Simulation summary

r2SCAN predicts that Ga5Cu (space group I4/mcm) has a density of states within about 0.4 eV of the Fermi energy of 0.294 states/eV per atom.
HISS predicts that P substituting for S (site 6 of 6) in NbSnS3Se (space group P3m1) (1 in 18) has a density of states within about 0.4 eV of the Fermi energy of 0.277 states/eV per atom.
r2SCAN+SOC gives Zn substituting for Cu in Zr2CuTe4 (space group I41/amd) (1 in 4) a density of states within about 0.4 eV of the Fermi energy of 0.477 states/eV per atom.
LDA predicts that a selenium atom occupying a phosphorus lattice site (Se_P) in NiYP2 (space group I-4m2) (1 in every 18 substituted) has a density of states within about 0.4 eV of the Fermi energy of 0.320 states/eV per atom.
OFR2 gives ScZr2Fe (space group P4mm) a density of states within about 0.4 eV of the Fermi energy of 0.944 states/eV per atom.
Experimentally, CsCoCl3 (P63/mmc) has an ordered moment of 3.11 μB (for Co, extrapolated to 0 K, by neutron diffraction, on a single crystal). r2SCAN predicts that CsCoCl3 (cesium trichlorocobaltate(II)) (space group P63/mmc) has a density of states within about 0.4 eV of the Fermi energy of 0.083 states/eV per atom, a spin polarisation near the Fermi level of -98.42 % and a largest local magnetic moment (spin contribution) of 2.620 Bohr magnetons.
r2SCAN gives Mg substituting for In (site 1 of 2) in Pt12PdIn3 (space group P4/mmm) (1 in 6) a density of states within about 0.4 eV of the Fermi energy of 0.805 states/eV per atom.
r2SCAN gives AuCu2Pt2Ba (space group Cccm) a density of states within about 0.4 eV of the Fermi energy of 0.365 states/eV per atom, a Hill shear modulus of 40.43 GPa, a Hill Young's modulus EH of 108.4 GPa, an excess enthalpy over a mechanical mixture of P6/mmm BaPt2Au3 and P6/mmm BaPt2Cu3 of -10.93 meV atom⁻¹, a νH of 0.341 and an isotropic aggregate VP of 3.666 km/s.
r2SCAN predicts that Sb substituting for Ge (site 1 of 11) in SnGe11 (space group Pm) (1 in 44) (remark: doubtful) has a density of states within about 0.4 eV of the Fermi energy of 0.104 states/eV per atom.
PBEsol predicts that a neutral iron antisite on the cobalt site (Fe_Co) (site 1 of 3) in Co3Fe13 (space group P4/mmm) (32 atoms/cell) has a density of states within about 0.4 eV of the Fermi energy of 0.837 states/eV per atom, a spin polarisation near the Fermi level of 20.12 %, a net spin magnetisation per cell of 71.57 Bohr magnetons and a largest local magnetic moment (spin contribution) of 2.477 Bohr magnetons.
rVV10 gives Mo3TiSe3Te5 (space group P1) (remark: doubtful: it relaxed to a cell whose proportions differ from the given one's by over 8%) a density of states within about 0.4 eV of the Fermi energy of 0.495 states/eV per atom.
LDA predicts that a gold atom occupying an iron lattice site (Au_Fe) (next to 8 Al and 4 Fe) in Al4Fe3 (space group C2/m) (11.1% Au substitution) has a density of states within about 0.4 eV of the Fermi energy of 0.701 states/eV per atom, a spin polarisation near the Fermi level of -28.50 %, a net spin magnetisation per cell of 11.39 Bohr magnetons and a largest local magnetic moment (spin contribution) of 1.613 Bohr magnetons.
r2SCAN predicts that SnZnCoO4 (space group Imma) has a density of states within about 0.4 eV of the Fermi energy of 0.098 states/eV per atom, a spin polarisation near the Fermi level of -94.98 % and a largest local magnetic moment (spin contribution) of 2.625 Bohr magnetons.
GAM gives D022 NbAl3 (space group I4/mmm) a density of states within about 0.4 eV of the Fermi energy of 0.188 states/eV per atom.
LAK gives A15 SnTa3 (remark: doubtful: the average over energy may be far from the value at the Fermi level itself, and can even change the other way) a density of states within about 0.4 eV of the Fermi energy of 0.922 states/eV per atom.
r2SCAN+SOC gives VWAs8 (space group C2) a density of states within about 0.4 eV of the Fermi energy of 0.319 states/eV per atom.
r2SCAN gives a neutral La vacancy in La6In2NO (space group Fm-3m) (40-atom cell) a density of states within about 0.4 eV of the Fermi energy of 0.578 states/eV per atom.
SCAN+rVV10 gives IrBaP (space group P213) a density of states within about 0.4 eV of the Fermi energy of 0.292 states/eV per atom.
LDA gives a tin atom occupying a germanium lattice site (Sn_Ge) in AgMg2BaGe (space group I4mm) (1 in every 5 substituted) a density of states within about 0.4 eV of the Fermi energy of 0.452 states/eV per atom.
PBEsol gives Ga2Mg3Ba (space group C2/m) a density of states within about 0.4 eV of the Fermi energy of 0.473 states/eV per atom, a Hill shear modulus of 23.05 GPa, a Hill Young's modulus EH of 57.80 GPa, a νH of 0.254, an isotropic aggregate VP of 4.243 km/s and a speed of sound (shear waves, polycrystal) of 2.438 km/s.
r2SCAN predicts that a neutral molybdenum monovacancy (V_Mo) (next to 2 Mo, 5 Se and 1 Te) in ordered MoSe1.5Te0.5 (space group Pm) (24 atoms/cell) has a density of states within about 0.4 eV of the Fermi energy of 0.218 states/eV per atom.
HISS gives a neutral titanium antisite on the molybdenum site (Ti_Mo) (next to 5 S and 1 Se) in MoTiS2Se2 (space group Pm) (24 atoms/cell) a density of states within about 0.4 eV of the Fermi energy of 0.129 states/eV per atom.
WC gives a neutral molybdenum monovacancy (V_Mo) (site 2 of 4) in AgMo7 (space group C2/m) (32 atoms/cell) a density of states within about 0.4 eV of the Fermi energy of 0.777 states/eV per atom.
r2SCAN predicts that a palladium atom occupying a niobium lattice site (Pd_Nb) in Au2Nb (space group P6/mmm) (1 in every 9 substituted) has a density of states within about 0.4 eV of the Fermi energy of 0.421 states/eV per atom.